First-principles data

At the PET-MAD-S 1.6 (machine-learned potential) level, orthorhombic SnSi$_3$CGe$_3$ [Pmm2] shows a shear modulus (Hill average) of 56.89 GPa, a Young's modulus (Hill average) of 140.4 GPa, a Poisson's ratio (Hill average) of 0.234, a Vickers hardness (empirical estimate) of 8.590 GPa, a longitudinal speed of sound in a polycrystal of 5.990 km/s and a transverse speed of sound in a polycrystal of 3.529 km/s.

At the DD-RSH-CAM level, monoclinic SrCaO$_4$ [P2/c] shows a calculated band gap of 7.70 eV.

According to optB86b-vdW, tetragonal NiCu$_2$Pt [P4/mmm] has a density of states within about 0.2 eV of the Fermi level of 1.297 states/eV per atom and a mean Fermi velocity of 2.615 10⁵ m/s.

At the PBEsol level, tetragonal ZrTiAg [I4mm] (uniaxially strained by -1% along [100]) shows a density of states within about 0.2 eV of the Fermi level of 0.790 states/eV per atom, a mean Fermi velocity of 3.082 10⁵ m/s, an energy relative to the unstrained cell of 0.709 meV/atom and a uniaxial stress, positive in tension of -1.026 GPa.

According to HSEsol, primitive-mixed CuAu Cu$_2$ZnSnS$_4$ has a volume of 19.4 Å³ per atom. Measurements on Cu2ZnSnS4 (I-4) find a volume of 20.02 Å³/atom (293 K, diffraction).

At the HSEsol level, Hf3Sn [Pm-3n] shows a calculated band gap of 0.00 eV.

According to PBEsol, Pb2MgN6C6O6 [R-3] (on the lattice of Ba2MgN6C6O6) has a calculated smallest direct gap of 3.742 eV.

According to HSE06, orthorhombic Sc$_2$Se$_2$Te [Immm] has a bulk modulus of 46 GPa.